Crystal & Space group & System & Theory & Result & measured \\
\hline
cubic inverse perovskite Ca3SiO & - & (100)-oriented surface & r²SCAN & γ_surf 1.04 J/m² & - \\
NaLiCaI4 & P2/m & - & r²SCAN+U ΔSCF estimate, scaled to measurement & estimated position of the lowest-energy 4f–5d absorption of divalent europium 2.86 eV & - \\
Si5O9Br2 & R3m & - & r²SCAN & total magnetic moment per atom 0.00 μ_B/atom & - \\
ThCdAsN & R-3m & (0001)-oriented surface & r²SCAN+rVV10 & semi-local DFT ionization potential (IP) 3.57 eV; semi-local DFT electron affinity (EA) 2.78 eV & - \\
caesium silver antimony chloride double perovskite & - & - & DD-r²SCANH with spin-orbit coupling & lowest direct band-to-band transition energy minus band gap in DD-r2SCANH 1.07 eV & - \\
YOsSi & P-62m & - & r²SCAN & density ρ 9.71 g/cm³; signed distance to the hull of all other phases (positive above) 96 meV/atom; E_coh per atom 6.28 eV/atom; total DOS at the Fermi energy 0.29 per eV per atom & - \\
Li2ZrMoO6 & R3 & - & HSE06 & calculated band gap 4.03 eV & - \\
YCu2HgP2 & P-3m1 & - & r²SCAN & formation energy from the elements -0.53 eV/atom & - \\
pyrochlore cadmium pyrotantalate & - & - & r²SCAN+rVV10 & volume 12.6 A^3/atom & volume = 12.71 Å³/atom (diffraction) \\
MgInCl3 & R-3 & - & HSE06 & calculated band gap 3.49 eV & - \\
LiNiGa2 & Fm-3m & (110)-oriented surface, no spin & r²SCAN+rVV10 & work function Φ 3.60 eV & - \\
PaON & Pnma & - & r²SCAN & bulk modulus 188 GPa & - \\